DFT-PBEsol run on TiTaSiGe (Pmm2), +2% uniaxial strain parallel to [010] finished: volume = 15.6 Å³/atom
PW91 run on TaGa3 (I4/mmm), external pressure of 3 GPa finished: density of states within about 0.2 eV of the Fermi level = 0.202 states/eV per atom
DFT-PBE run on CeS (cerium monosulfide) (Fm-3m) finished: volume = 23.1 Å³/atom; vs expt.: volume 24.11 Å³/atom (diffraction)
GFN1-xTB (tight binding) run on rock-salt silver(I) chloride (Fm-3m), shear strain of +4.5% between the [001] and [110] directions finished: energy relative to the unstrained cell = 0.352 meV/atom, shear stress = 0.117 GPa